DFT results

formula; symmetry; case; experiment; theory; remark; result
RhNiSi3Ge; Pm; -; -; PET-OMat-S (machine-learned potential); -; formation energy -0.36 eV per atom
WRe4Al; F-43m; -; -; MACE-MPA-0 (machine-learned potential); -; "longitudinal speed of sound in a polycrystal 5.139 km/s; transverse speed of sound in a polycrystal 2.234 km/s; elastic Debye temperature 300.4 K"
Fe2 N1 S3; Cc; -; -; RPA@PBEsol; doubtful: it includes the strain energy of another functional's geometry; formation energy -0.24 eV per atom
As4 Be1 Mg1 Pb1 Sn1; C2; C2 ordering; -; PBEsol; -; formation energy -0.11 eV per atom
SrRuO3; P21/m; -; -; LDA; -; hole mass (harmonic mean over directions) 1.419 m_e
SrZrO3; Pnma; -; volume 13.79 Å³/atom (diffraction); rigid-ion Morse (force field); -; volume 14.0 Å³ per atom
Al1 I1 S1; P2_1/m; -; -; DD-RSH-CAM; -; calculated smallest direct gap 3.140 eV
Ir1 Mo1; Pnma; uniaxial strain ∥ [001]: -3%; -; r²SCAN; -; "density of states within about 0.4 eV of the Fermi level 0.732 states/eV per atom; energy relative to the unstrained cell 19.41 meV/atom; uniaxial stress, positive in tension -13.86 GPa"